Calculated properties

Task: estimate the GGA-PBE result for AlGaO3 [Cm, monoclinic] ((100)-plane biaxial strain: +2%).
Answer: E_strain 6.233 meV per atom and average in-plane stress (tensile positive) 4.942 GPa

Task: estimate the PW91 result for Ge2Si [I4/mmm, tetragonal].
Answer: mean density of states in a window of roughly ±0.2 eV centred on E_F 0.430 states/eV per atom and average v_F 11.89 10⁵ m/s

Q: What does GGA-PBE give for CuI2P2Ru2 [F-43m, cubic] (-0.5% strain applied along the [111] axis) (remark: doubtful)?
A: The avg. transverse strain ε_T is 0.160 %.

Q: What does PW91 give for Si2Sn [I-4m2, tetragonal]?
A: The theoretical smallest direct gap is 0.345 eV.

Q: What does GGA-PBEsol give for CaSi2 (calcium disilicide) [Fm-3m, cubic]?
A: The average volume per atom is 23 Å^3/atom.
Experiment gives CaSi2 (P-3m1) a volume of 22.25 Å³/atom (diffraction).

Task: estimate the SevenNet-l3i5 (machine-learned potential) result for N5Nb3Ta2 [C2/m, monoclinic].
Answer: formation energy per atom -0.9 eV per atom

Q: What does LDA (VWN) give for TiVCN [P3m1]?
A: The total magnetic moment per atom is 0.0 μB per atom.

Task: estimate the GGA-PBEsol result for Ga6Y [Pm-3m, cubic].
Answer: mean density of states in a window of roughly ±0.2 eV centred on E_F 0.623 states/eV per atom

Task: estimate the GGA-PBE result for Pd2Sn2TiZr [P-4m2, tetragonal] (under 6 GPa pressure).
Answer: theoretical smallest direct gap 0.501 eV

Task: estimate the GGA-PBE result for Ni (nickel) [Fm-3m, cubic] ((111)-plane biaxial strain: -0.5%).
Answer: mean density of states in a window of roughly ±0.2 eV centred on E_F 1.573 states/eV per atom, average v_F 2.955 10⁵ m/s, degree of spin polarisation around E_F -78.61 %, maximum site-projected spin moment 0.663 Bohr magnetons, E_strain 0.610 meV per atom and average in-plane stress (tensile positive) -2.103 GPa
As measured, unstrained Ni (Fm-3m) has an ordered moment of 0.6 μB (for Ni, reduced to saturation at 0 K).

Q: What does GGA-PBE give for monoclinic ZrO2 [P21/c] (-1.5% biaxial strain in the (001) plane)?
A: The E_strain is 6.518 meV per atom and the average in-plane stress (tensile positive) is -5.584 GPa.

Task: estimate the MACE-MPA-0 (machine-learned potential) result for In4AlAs5 [I-4m2] (-1.6% uniaxial strain along [100]).
Answer: E_strain 1.463 meV per atom and uniaxial tensile stress (negative in compression) -1.029 GPa

Task: estimate the GGA-PBEsol result for CuHf2Ni [Amm2, orthorhombic] (+1.6% equibiaxial strain in (010), other strain components zero).
Answer: theoretical electronic band gap 0.0 eV

Task: estimate the vdW-DF result for LaNbO6Pb2 [Amm2, orthorhombic].
Answer: average electron effective mass 0.57 m_0

Task: estimate the GGA-PBEsol result for Al5P3As2 [I-4m2] (remark: doubtful).
Answer: average electron effective mass 0.32 m_0

Task: estimate the GGA-PBEsol result for CdK4P2 [R-3m, rhombohedral].
Answer: average electron effective mass 0.27 m_0